Calculated properties

r2SCAN predicts that Li2Sr2SSeF2 (P4mm, no. 99) has a lowest optical phonon at the zone centre (negative if imaginary) of 88.87 cm⁻¹, a mean electronic relative permittivity of 3.647, a long-wavelength refractive index (mean over directions) of 1.910 and a birefringence (extraordinary less ordinary index) of -0.097.
PBEsol gives RuZrSi2 (R-3m, no. 166) a volume of 15.4 Å³ per atom.
PBEsol gives Cu3Ti (P4/mmm, no. 123) a density of 7.716 g/cm³, a mean distance to the nearest neighbour of 2.626 Å, a lattice constant a of 3.723 Å, a lattice constant c of 3.703 Å and a mean distance from the Ti site to its 12 nearest neighbours of 2.628 Å.
r2SCAN+D4 gives cubic BAs (F-43m) (at 6 GPa) (remark: without LO-TO splitting) a top optical phonon of 732 cm⁻¹. As measured, BAs (zinc blende, F-43m) at ambient pressure has a highest zone-centre phonon of 698 cm⁻¹ (single crystal, 294 K, Raman spectroscopy).
HSE06 predicts that ordered BaSe0.75Te0.25 (I4/mmm, no. 139) has a calculated smallest direct gap of 2.648 eV.
PBEsol predicts that CaZn3 (Pm-3m) has a density of states within about 0.2 eV of the Fermi level of 0.523 states/eV per atom, a mean Fermi velocity of 7.725 10⁵ m/s, a Drude plasma energy (mean over directions) of 7.713 eV and a resistivity times mean free path, ρλ (mean over directions) of 7.807 10⁻¹⁶ Ω m².
PBEsol gives Rh2TaZr (P4/mmm, no. 123) (remark: without LO-TO splitting) a top optical phonon of 190 cm⁻¹.
LDA gives YAgS2 (P-3m1) a bulk modulus of 84 GPa.